LiLa2TaO6(11-20) surface [#148], 8.5 Å thick by hybrid DFT (HSE06) (remark: doubtful: the cells may differ in a second way, such as a distortion that only some of them made, so their differences needn't come from the stated change) -> electron affinity 2.05 eV
Ta2CN [P-6m2], (11-20) surface, 4.5 Å film by PET-OMAD-S (machine-learned potential) -> surface energy per unit area 2.88 J m-2
BaZnBiSb [#12], neutral vacancy on the antimony sublattice, supercell size: 32 atoms by r²SCAN+D3(BJ) -> density of states within about 0.4 eV of the Fermi energy 0.238 states/eV per atom
Y2Rh2In(010) surface [#71], 8.7 Å thick by r²SCAN+D3(BJ) -> work function Φ 3.70 eV
NbMo3SSe7 [P3m1], neutral Cu interstitial, 36-atom cell by r²SCAN+rVV10 -> maximum change in position of a host atom 0.199 angstrom
Nb3N(100) surface [#62], 13.7 Å thick by hybrid DFT (HSE06) -> computed bandgap 0.00 eV
stannite-type Cu2ZnSnSe4 by hybrid DFT (HSE06) -> computed gap between the highest occupied and lowest unoccupied levels 0.645 eV
Cd3ZnSe4 [#121] by DFT-PBEsol -> bulk modulus B_0 56 GPa
TaNb3C5 [Cm] by DFT (r2SCAN) -> mean separation ⟨d⟩ between tantalum and its 6 closest neighbors 2.204 angstrom, mean separation ⟨d⟩ between niobium and its 6 closest neighbors 2.212 angstrom
TaMn2S6 [#12], two-dimensional crystal, 2L by hybrid DFT (HSE06) (remark: doubtful: the k-mesh, or the interpolation on it, may be too coarse) -> magnetization M 0.75 μ_B/atom
Ba2AuSe [Pmmn], (010) surface, 13.1 Å film by hybrid DFT (HSE06) -> computed bandgap 0.00 eV
HfH2Se2(110) surface [#12], 13.2 Å thick by DFT (r2SCAN) -> electron affinity 5.12 eV
Ta4GaTe4Se4 [#216], lead-for-gallium substitution, sublattice concentration 1/4 by DFT (r2SCAN) -> unit-cell edge length a 11.03 angstrom, mean distance between the dopant and its 4 nearest neighbours 2.810 angstrom, lattice volume change on a per-atom basis 1.850 %
CoPtNi2Al2(110) surface [#99], 4.0 Å thick by SOGGA -> work function Φ 4.81 eV
PtNi3GeSi3 [#146], neutral vacancy on the silicon sublattice, supercell size: 32 atoms by hybrid DFT (HSE06) -> density of states within about 0.4 eV of the Fermi energy 0.247 states/eV per atom
stannite Ag2CdGeSe4 [I-42m], (100) surface, 14.7 Å film by DFT-PBEsol -> surface energy per unit area 0.51 J m-2
TiTa5Al2C4 [#164] by hybrid DFT (HSE06) -> density of states within about 0.4 eV of the Fermi energy 0.187 states/eV per atom, VRH shear modulus G 164.7 GPa, Young's modulus (Voigt–Reuss–Hill average) 400.4 GPa, elastic constant C11 457.5 GPa, elastic constant C12 127.1 GPa, elastic constant C13 138.0 GPa
Fe4RhPt [F-43m], neutral Fe-on-Pt antisite, 24-atom cell, from the pure elements by r²SCAN+rVV10 (remark: doubtful: it includes the strain energy of another functional's geometry) -> formation enthalpy 1.02 eV
Al5Se8, (001) slab, thickness: approx. 10 Å by DFT (LDA) -> work function Φ 5.92 eV
epsilon-MoO3, gallium-for-molybdenum substitution, sublattice concentration 1/8 by HSE12s -> computed largest energy gap near the Fermi level 3.321 eV, computed gap between the highest occupied and lowest unoccupied levels 3.321 eV, total magnetic moment per cell 1 μ_B, maximum atom-resolved spin moment 0.383 μ_B [experiment: undoped MoO3 (orthorhombic alpha-MoO3, Pnma): band gap 3.2 eV]
BaSrPt2In4 [#2] by DFT-PBEsol -> D_calc 9.003 g/cm³, nearest-neighbor distance averaged over all atoms 2.862 angstrom, unit-cell edge length a 5.975 angstrom, unit-cell parameter b 8.730 angstrom, unit-cell edge length c 9.138 angstrom, mean separation ⟨d⟩ between barium and its 13 closest neighbors 3.488 angstrom
Zr2Nb2Pd [#139] by DFT-PBEsol (remark: without LO-TO splitting) -> highest-frequency Γ mode without LO–TO splitting 235 1/cm
Fe3Ni2 [Pmna], (100) surface, 8.0 Å film by PBEsol+DMFT -> largest persistent d-electron local moment in the paramagnet 2.542 μ_B, maximum short-time (τ = 0) d-shell moment 2.765 μ_B
GaAlP2 [#156], neutral interstitial hydrogen, 36-atom supercell, elemental reference states by vdW-DF-cx (remark: doubtful: it includes the strain energy of another functional's geometry) -> formation enthalpy 1.95 eV